{"formula": "laflammeite (Pb₂Pd₃S₂)", "xc": "DFT (r2SCAN)", "volume [Å³ per atom]": 21.2}
{"formula": "Ag5Fe3Al2S10", "sg": "C2", "xc": "DFT (r2SCAN)", "volume [Å³ per atom]": 21.0}
{"formula": "rhombohedral silver tin arsenide (AgSn₂As₂)", "sg": "R3̄m", "xc": "DFT (r2SCAN)", "volume [Å³ per atom]": 24.6}
{"formula": "tetragonal BrF₅Rb₂Si", "sg": "I4mm", "xc": "r2SCAN+rVV10", "volume [Å³ per atom]": 18.6}
{"formula": "tetragonal nickel(II) metavanadate (NiV₂O₆)", "sg": "P4₂/mnm", "experiment": "NiV2O6 (P-1): volume = 10.88 Å³/atom (diffraction)", "xc": "r2SCAN+U", "volume [Å³ per atom]": 9.8}
{"formula": "hexagonal lanthanum osmium iodide (La₂Os₂I)", "sg": "P6₃/mmc", "xc": "r2SCAN+rVV10", "volume [Å³ per atom]": 28.6}
{"formula": "trigonal cobalt hydride (Co₃H)", "sg": "P3̄m1", "xc": "DFT (r2SCAN)", "volume [Å³ per atom]": 8.8}
{"formula": "monoclinic cobalt(IV) fluoride (CoF₄)", "sg": "P2₁/c", "xc": "DFT (r2SCAN)", "volume [Å³ per atom]": 12.2}
{"formula": "fluorite-type copper dialuminide", "experiment": "CuAl2 (I4/mcm): volume = 14.96 Å³/atom (diffraction)", "xc": "DFT-PBE", "volume [Å³ per atom]": 16.1}
{"formula": "GdIr", "sg": "Pm-3m", "xc": "DFT (r2SCAN)", "volume [Å³ per atom]": 20.6}
{"formula": "orthorhombic AsNa₂NbO₆", "sg": "Imma", "xc": "DFT (r2SCAN)", "volume [Å³ per atom]": 12.5}
{"formula": "cesium hexaiodotitanate double perovskite", "xc": "DFT (r2SCAN)", "volume [Å³ per atom]": 43.8}
{"formula": "trigonal titanium iron antimonide (Ti₃Fe₄Sb₃)", "sg": "P3m1", "xc": "DFT (r2SCAN)", "volume [Å³ per atom]": 16.0}
{"formula": "rhombohedral lanthanum yttrium scandium oxide (La₂YScO₆)", "sg": "R3", "xc": "DFT (r2SCAN)", "volume [Å³ per atom]": 14.6}
{"formula": "tetragonal calcium beryllium nitride (CaBe₂N₂)", "sg": "I4/mcm", "experiment": "volume = 10.64 Å³/atom (diffraction)", "xc": "hybrid DFT (HSE06)", "volume [Å³ per atom]": 10.5}
{"formula": "tetragonal rubidium barium tin telluride (Rb₂BaSnTe₄)", "sg": "I4̄2m", "xc": "r2SCAN+rVV10", "volume [Å³ per atom]": 39.1}